{"formula": "Y4AsO4Cl", "sg": "P2/m", "case": "+1% uniaxial strain along [010], other dimensions held", "xc": "DFT (r2SCAN)", "remark": "doubtful", "directionally averaged hole effective mass (harmonic mean) [m_0]": 0.756}
{"formula": "Ba2 O6 Sn1 Ti1", "sg": "P4/mmm", "xc": "DFT (PBEsol)", "atomic volume [Å³ per atom]": 13.4}
{"formula": "Al3Ti2N3O4", "sg": "I-4m2", "case": "at 8 GPa", "xc": "DFT (PBEsol)", "a [angstrom]": 3.714, "unit-cell edge length c [angstrom]": 17.85, "theoretical density [g/cm³]": 3.812, "average nearest-neighbor distance ⟨d_NN⟩ [angstrom]": 1.892, "average Al-site bond length (first coordination sphere) [angstrom]": 2.539}
{"formula": "Ba2 O7 Ta2", "sg": "Fd-3m", "xc": "DFT (PBE)", "remark": "doubtful", "direction-averaged optical dielectric constant": 5.278, "directionally averaged long-wavelength refractive index": 2.297}
{"formula": "ordered Ta0.5Nb1.5Se3", "sg": "Pm", "case": "-1% biaxial strain in the (001) plane", "xc": "PET-OMat-S (machine-learned potential)", "atomic volume [Å³ per atom]": 20.6}
{"formula": "SnGe3", "sg": "P-3m1", "case": "+1.5% biaxial strain in the (0001) plane", "xc": "PET-OMAD-S (machine-learned potential)", "atomic volume [Å³ per atom]": 26.2}
{"formula": "zinc blende cadmium sulphide", "xc": "DFT (PBE)", "G_VRH [GPa]": 17.32, "E_Hill [GPa]": 46.91, "second-order elastic constant C11 [GPa]": 66.49, "second-order elastic constant C12 [GPa]": 47.00, "second-order elastic constant C44 [GPa]": 25.46, "lab value": "CdS (hexagonal, P63mc): shear modulus = 15 GPa (polycrystal, 293 K), Young's modulus = 42 GPa (293 K, polycrystal average from single-crystal data)"}
{"formula": "ordered Ge1.5Si1.5N4", "sg": "Pm", "case": "+1.5% uniaxial strain along [100]", "xc": "HSE06@PBE", "calculated direct gap E_g,dir [eV]": 4.830}
{"formula": "CrCoBr4", "sg": "Cmmm", "case": "at 2 GPa", "xc": "DFT (PBEsol)", "distance from cobalt to the furthest atom in its first coordination sphere [angstrom]": 2.522, "relative volume change [%]": -3.782}
{"formula": "NiSi2", "sg": "Fm-3m", "case": "+2% biaxial strain in the (001) plane", "xc": "DFT (PBEsol)", "atomic volume [Å³ per atom]": 13.3, "lab value": "unstrained NiSi2 (Fm-3m): volume = 13.17 Å³/atom (diffraction)"}
{"formula": "ordered Sn0.5Ge0.5", "sg": "P6_3mc", "case": "-0.8% uniaxial strain along [11-20]", "xc": "DFT (r2SCAN)", "strain energy per atom [meV per atom]": 0.559, "σ_uniaxial (tensile > 0) [GPa]": -0.737}
{"formula": "O5 Ti1 W1", "sg": "I4mm", "xc": "DFT (r2SCAN)", "calculated band gap E_g [eV]": 0.98}
{"formula": "VW2MoSi8", "sg": "P2/m", "case": "+2% biaxial strain in the (010) plane", "xc": "DFT (r2SCAN)", "atomic volume [Å³ per atom]": 13.7}
{"formula": "Co1 Fe1 Ni1 Pt1", "sg": "Pmmm", "case": "-0.75% uniaxial strain along [010]", "xc": "EAM (force field)", "strain energy per atom [meV per atom]": 0.122, "σ_uniaxial (tensile > 0) [GPa]": -0.450}
{"formula": "zinc indium selenide", "sg": "Aem2", "case": "+2.4% biaxial strain in the (001) plane", "xc": "SCAN", "calculated direct gap E_g,dir [eV]": 1.249, "lab value": "unstrained ZnIn2Se4 (alloy, I-42m): smallest direct gap = 1.82 eV"}
{"formula": "ordered Zr0.25Ti0.75O2", "sg": "Pm", "case": "+1% uniaxial strain along [100]", "xc": "rigid-ion Morse (force field)", "atomic volume [Å³ per atom]": 17.9}